Calculated properties

Cu3PTe2S2 (space group Pc) by PBEsol => density 5.455 g/cm³, mean distance to the nearest neighbour 2.271 Å, lattice constant a 6.348 Å, lattice constant b 6.745 Å, lattice constant c 9.895 Å, β of the conventional cell 129.0 °
monoclinic Cd$_3$SbCl$_3$ (space group Pm, No. 6) by PBEsol (remark: without LO-TO splitting) => top optical phonon 241 cm-1
ZrTiCo2 (space group Fm-3m), -2.4% biaxial strain in the (111) plane by MS2 => density of states within about 0.2 eV of the Fermi level 0.622 states/eV per atom, mean Fermi velocity 3.319 10⁵ m/s, spin polarisation near the Fermi level 56.66 %, largest spin moment on one atom 1.274 μB
tetragonal HgWO$_4$ (space group I4$_1$/a, No. 88) by HSE06 => volume 13.2 Å³/atom; vs experiment: HgWO4 (C2/c): volume = 13.47 Å³/atom (295 K, diffraction)
trigonal Ir$_3$Si$_2$ (space group P$\bar{3}$m1, No. 164) by PBEsol => theoretical band gap 0.00 eV
trigonal Si$_2$S$_3$ (space group P$\bar{3}$1m, No. 162) by rev-vdW-DF2 => volume 19.2 Å³/atom
rhombohedral PbIn$_2$SnO$_6$ (space group R$\bar{3}$, No. 148) by TM (remark: doubtful) => hole mass (harmonic mean over directions) 1.435 m_e
Ba3Sr2CaPd3Ag3 (space group C2) by HSE06 => density of states within about 0.4 eV of the Fermi level 0.432 states/eV per atom
tetragonal IrCoNi$_4$Al$_6$ (space group I4mm, No. 107) by r2SCAN => density of states within about 0.4 eV of the Fermi level 0.472 states/eV per atom, shear modulus (Hill average) 86.67 GPa, Young's modulus (Hill average) 225.7 GPa, elastic constant C11 338.0 GPa, elastic constant C12 72.89 GPa, elastic constant C13 158.9 GPa
tetragonal LaNb$_2$Al$_4$ (space group I4/mmm, No. 139) by MACE-MPA-0 (machine-learned potential) => energy of formation -0.39 eV/atom
rutile-type ZrO$_2$ (space group P4$_2$/mnm, No. 136) by rigid-ion Morse (force field) => energy relative to the P3121 structure -867.0 meV/atom
monoclinic Mn$_3$Pt$_5$ (space group P2/m, No. 10) by PET-OMat-S (machine-learned potential) => bulk modulus 172 GPa
tetragonal Ba$_2$TaSnO$_6$ (space group P4/mmm, No. 123) by PBEsol => density of states within about 0.2 eV of the Fermi level 0.104 states/eV per atom, shear modulus (Hill average) 79.53 GPa, Young's modulus (Hill average) 198.3 GPa, elastic constant C11 299.8 GPa, elastic constant C12 78.80 GPa, elastic constant C13 60.79 GPa
Cs4Au2AsP (space group Amm2) by PET-OMat-S (machine-learned potential) => volume 37.9 Å³/atom
cubic MgLa$_3$O (space group Pm$\bar{3}$m, No. 221), under uniaxial strain of +2% in the [001] direction by rSCAN => density of states within about 0.2 eV of the Fermi level 0.738 states/eV per atom
FeCo3Pd3 (space group Imm2), at 8 GPa by LDA => density of states within about 0.2 eV of the Fermi level 0.841 states/eV per atom, spin polarisation near the Fermi level -63.19 %, largest spin moment on one atom 2.781 μB